Computed values

1. ZrMoZn₄ in F4̄3m, +0.5% isotropic strain within the (111) plane: DFT-HSE06 V/N 15.3 Å^3/atom
2. CaCdAl8O14 in C2, -0.75% uniaxial strain along [010]: vdW-DF3-opt2 V/N 12.5 Å^3/atom
3. trigonal BaSi₂, -0.75% isotropic strain within the (101̄0) plane: r²SCAN+rVV10+SOC V/N 25.0 Å^3/atom [experimental value: unstrained BaSi2 (P-3m1): volume 25.20 Å³/atom (diffraction)]
4. ZrCl₄ in I4̄2m, P = 8 GPa: rVV10 V/N 22.8 Å^3/atom [experimental value: ZrCl4 (P2/c) at ambient pressure: volume 27.82 Å³/atom (diffraction)]